NaMnGe2O6 in C2/c
functional: r²SCAN+U
largest atom-resolved magnetic moment: 3.36 μB
saturation magnetisation μ_0M_s: 0.40 T
energetic preference for ferromagnetism over the lowest-lying alternative ordering: 2 meV per magnetic atom
experimental value: ordered moment = 1.92 μB (for Mn, 3 K, neutron powder diffraction)

α-MnTe
functional: r²SCAN+rVV10
largest atom-resolved magnetic moment: 4.35 μB
saturation magnetisation μ_0M_s: 0.00 T
energetic preference for ferromagnetism over the lowest-lying alternative ordering: -163.3 meV per magnetic atom
experimental value: ordered moment = 4.35 μB (single crystal, for Mn, single-crystal neutron diffraction at 90 K)

Mg5Ti3Ni2 in P4/mmm
functional: DFT-PBE
largest atom-resolved magnetic moment: 0.58 μB
saturation magnetisation μ_0M_s: 0.00 T
absolute spin polarisation at the Fermi level: 0.0 %
energetic preference for ferromagnetism over the lowest-lying alternative ordering: -8 meV per magnetic atom

tetragonal EuNiCuP$_{2}$ in I$\bar{4}$m2
functional: DFT-r2SCAN
remark: the magnetic order is undecided
largest atom-resolved magnetic moment: 6.68 μB
saturation magnetisation μ_0M_s: 1.04 T
absolute spin polarisation at the Fermi level: 45 %
energetic preference for ferromagnetism over the lowest-lying alternative ordering: 1 meV per magnetic atom

orthorhombic CrNbO$_{4}$ in Imma
functional: DFT-HSE06
largest atom-resolved magnetic moment: 2.45 μB
saturation magnetisation μ_0M_s: 0.00 T

orthorhombic KNiZrF$_{7}$ in Cmcm
functional: r²SCAN+U
remark: the magnetic order is undecided
largest atom-resolved magnetic moment: 1.76 μB
saturation magnetisation μ_0M_s: 0.16 T
energetic preference for ferromagnetism over the lowest-lying alternative ordering: 0.0 meV per magnetic atom

orthorhombic CsCr$_{2}$F$_{6}$ in Imma
functional: r²SCAN+U+rVV10
remark: the magnetic order is undecided
largest atom-resolved magnetic moment: 3.08 μB
saturation magnetisation μ_0M_s: 0.58 T
energetic preference for ferromagnetism over the lowest-lying alternative ordering: 1 meV per magnetic atom

monoclinic Mn$_{3}$Pd$_{7}$O$_{20}$ in P2/m
functional: r²SCAN+U
remark: the magnetic order is undecided
largest atom-resolved magnetic moment: 2.74 μB
saturation magnetisation μ_0M_s: 0.31 T
energetic preference for ferromagnetism over the lowest-lying alternative ordering: 0.0 meV per magnetic atom

tetragonal EuLu$_{2}$ZnAl$_{2}$ in I4/mmm
functional: DFT-PBE
largest atom-resolved magnetic moment: 6.79 μB
saturation magnetisation μ_0M_s: 0.00 T
absolute spin polarisation at the Fermi level: 0.0 %
energetic preference for ferromagnetism over the lowest-lying alternative ordering: -11 meV per magnetic atom

triclinic NiFe$_{2}$O$_{4}$ in P$\bar{1}$
functional: r²SCAN+U
largest atom-resolved magnetic moment: 4.04 μB
energetic preference for ferromagnetism over the lowest-lying alternative ordering: -166.1 meV per magnetic atom
experimental value: NiFe2O4 (Fd-3m): ordered moment = 4.73 μB (for Fe, octahedral site, neutron diffraction)

rhombohedral Ni$_{3}$Cu in R$\bar{3}$m
functional: DFT-r2SCAN
remark: the magnetic order is undecided
largest atom-resolved magnetic moment: 0.83 μB
saturation magnetisation μ_0M_s: 0.55 T
absolute spin polarisation at the Fermi level: 70 %
energetic preference for ferromagnetism over the lowest-lying alternative ordering: 0.0 meV per magnetic atom

tetragonal CaLaAs in I4/mmm
functional: r²SCAN+rVV10
largest atom-resolved magnetic moment: 0.09 μB
saturation magnetisation μ_0M_s: 0.00 T
absolute spin polarisation at the Fermi level: 0.0 %
energetic preference for ferromagnetism over the lowest-lying alternative ordering: -31 meV per magnetic atom

monoclinic V$_{2}$WCl$_{7}$ in C2/m
functional: r²SCAN+U+rVV10
largest atom-resolved magnetic moment: 2.43 μB
saturation magnetisation μ_0M_s: 0.00 T
energetic preference for ferromagnetism over the lowest-lying alternative ordering: -157.5 meV per magnetic atom

1T-MnSe$_{2}$ in P$\bar{3}$m1
functional: DFT-r2SCAN
remark: the magnetic order is undecided
largest atom-resolved magnetic moment: 3.31 μB
saturation magnetisation μ_0M_s: 0.53 T
absolute spin polarisation at the Fermi level: 98 %
energetic preference for ferromagnetism over the lowest-lying alternative ordering: 4 meV per magnetic atom
experimental value: MnSe2 (P-3m1): saturation moment per atom = 1.3 μB (monolayer, film, approximate, MBE-grown on GaSe-seeded GaAs); MnSe2 (pyrite, Pa-3): ordered moment = 5 μB (for Mn)

Zr5FeSb3 in P63/mcm
functional: DFT-r2SCAN
largest atom-resolved magnetic moment: 2.42 μB
saturation magnetisation μ_0M_s: 0.00 T
absolute spin polarisation at the Fermi level: 0.0 %
energetic preference for ferromagnetism over the lowest-lying alternative ordering: -10 meV per magnetic atom

tetragonal Sr$_{2}$MnGaO$_{5}$ in P4/nmm
functional: r²SCAN+U
largest atom-resolved magnetic moment: 3.23 μB
saturation magnetisation μ_0M_s: 0.00 T
energetic preference for ferromagnetism over the lowest-lying alternative ordering: -16 meV per magnetic atom
experimental value: Sr2MnGaO5 (Ima2): ordered moment = 3.16 μB (for Mn, neutron powder diffraction)